In3GaAs4 (Cm) by PBEsol => lattice parameter a 14.03 Å, unit cell dimension b 4.226 Å, c 7.333 Å, theoretical density 5.538 g/cm³, avg. NN distance r_NN 2.543 Å, β (conventional cell) 99.96 deg
InGa3Se3S (P3m1), +0.8% biaxial strain in the (0001) plane by PET-MAD-S 1.6+D3(BJ) (machine-learned potential) => volume 25.0 Å³ per atom
SrVGe3O9 (P-6c2) by r2SCAN => total magnetic moment per atom 0.00 μB per atom
beta-NaS (P6_3/mmc), +1% biaxial strain in the (0001) plane by CHGNet 0.3.0 (machine-learned potential) => elastic strain energy 0.473 meV atom⁻¹, average of the two in-plane principal stresses (tension taken as positive) 0.311 GPa
cubic CsPbBr3 (Pm-3m) by PBEsol+D3 => electron effective mass m* 0.17 m0
Ga2AlN3 (P3m1), P3m1 order with 17% unlike pairs by WC (remark: doubtful: it includes the strain energy of another functional's geometry) => relative energy vs. the P3m1 ordering with 33% heteroatomic pairs -0.312 meV atom⁻¹
cubic ZrN, +2% biaxial strain in the (001) plane, other dimensions held by PET-MAD-S 1.6 (machine-learned potential) => elastic strain energy 15.79 meV atom⁻¹, average of the two in-plane principal stresses (tension taken as positive) 9.943 GPa
Cd2AsI (P3m1) by PET-OMat-S (machine-learned potential) => E_f -0.24 eV/atom
ilmenite-type ZnTiO3 (R-3) by HSEsol => theoretical minimum direct band gap 4.751 eV; vs measured: band gap = 3.1 eV
TaNb5C6 (P-6) by MACE-MPA-0 (machine-learned potential) => volume 12.4 Å³ per atom
FeCoSn2 (P6/mmm) by LDA => mean density of states in a window of roughly ±0.4 eV centred on E_F 0.911 states/eV per atom, near-E_F spin polarization -23.21 %, largest single-site spin moment (m_max) 1.560 μ_B
Lu2GaAlO6 (R3) by SevenNet-l3i5 (machine-learned potential) => Voigt–Reuss–Hill shear modulus 69.72 GPa, polycrystalline Young's modulus (Hill) 184.9 GPa, single-crystal elastic constant C11 297.4 GPa, single-crystal elastic constant C12 152.9 GPa, single-crystal elastic constant C13 109.6 GPa, single-crystal elastic constant C33 267.6 GPa
ZrZn3 (Pm-3m) by PBEsol => minimum optical phonon frequency ω_min at the Γ point (imaginary modes negative) 114.7 cm^-1
Cs2CuInBr6 (I4/mmm), +0.75% biaxial strain in the (110) plane by PBE => lattice parameter a 8.108 Å, c 10.73 Å, theoretical density 4.348 g/cm³, avg. NN distance r_NN 2.827 Å, minimum first-shell distance around Cu 2.356 Å, longest Cu–neighbour distance in the first coordination sphere 2.356 Å
wurtzite BP (P6_3mc) by r2SCAN => Voigt–Reuss–Hill shear modulus 175.9 GPa, polycrystalline Young's modulus (Hill) 392.7 GPa, single-crystal elastic constant C11 430.5 GPa, single-crystal elastic constant C12 57.07 GPa, single-crystal elastic constant C13 19.60 GPa; vs measured: BP (F-43m): shear modulus = 136 GPa, Young's modulus = 324 GPa
antifluorite Be2C by r2SCAN => Voigt–Reuss–Hill shear modulus 238.7 GPa, polycrystalline Young's modulus (Hill) 515.0 GPa, single-crystal elastic constant C11 597.6 GPa, single-crystal elastic constant C12 6.98 GPa, single-crystal elastic constant C44 206.9 GPa; vs measured: Young's modulus = 350 GPa (cubic, 293 K)
Ga3SbB2N6 (P3m1) by rev-vdW-DF2 => mean density of states in a window of roughly ±0.4 eV centred on E_F 0.214 states/eV per atom
Bi2O2Se (I4/mmm), +4.5% uniaxial strain along [001] by MS2 => volume 18.7 Å³ per atom; vs measured: unstrained Bi2O2Se (I4/mmm): volume = 18.49 Å³/atom (diffraction)
B20 NiSi, -1.2% uniaxial strain along [001] by PET-OMat-S (machine-learned potential) => volume 11.4 Å³ per atom; vs measured: unstrained NiSi (Pnma): volume = 12.15 Å³/atom (diffraction)
Co3NiSi8 (R-3m), -3% uniaxial strain along [1-100] by LDA => volume 12.1 Å³ per atom
InGaS2, sheet by PBE (remark: doubtful) => hole conductivity effective mass (directional harmonic mean) 2.485 m0
NaBiO2 (C2/c) by PBE => lattice parameter a 7.352 Å, unit cell dimension b 7.307 Å, c 5.982 Å, theoretical density 6.818 g/cm³, avg. NN distance r_NN 2.219 Å, β (conventional cell) 126.9 deg; vs measured: a = 7.392, b = 7.255, c = 5.882 Å (diffraction, on the paper's own axes)
Ga4TeSe3 (P3m1), +0.8% biaxial strain in the (0001) plane by HSE06@PBE => theoretical band gap 0.90 eV
ScGa2BP4 (Pm), at 8 GPa by GLLB-SC => electron effective mass m* 0.52 m0
Ga4TeSe2S (P3m1), -1.2% biaxial strain in the (0001) plane by LDA => volume 23.6 Å³ per atom
Ge5SnN8 (Pm) by revPBE => volume 13.6 Å³ per atom
K (R-3m) by PET-OMat-S (machine-learned potential) => E − E_bcc -0.73 meV atom⁻¹
Al3B5N8 (Cm), +1% uniaxial strain along [100] by PBEsol => theoretical minimum direct band gap 3.156 eV
Li4TaBiNb2O12 (R3), +1.5% uniaxial strain along [0001] by PBEsol => lattice parameter a 5.154 Å, c 28.22 Å, theoretical density 6.104 g/cm³, avg. NN distance r_NN 1.951 Å, minimum first-shell distance around Li 1.958 Å, longest Li–neighbour distance in the first coordination sphere 2.255 Å
LiAuTe (Fddd), -1.5% uniaxial strain along [010] by PET-OMAD-S (machine-learned potential) => volume 25.4 Å³ per atom
Sn2CSe6 (C222), at 3 GPa by PBE => volume 32.3 Å³ per atom
PbZrO3 (Pm-3m), at 5 GPa by BLYP => ν_VRH 0.294, polycrystalline P-wave velocity 5.918 km/s, isotropic aggregate V_S 3.198 km/s, elastic Debye temperature θ_D 434.4 K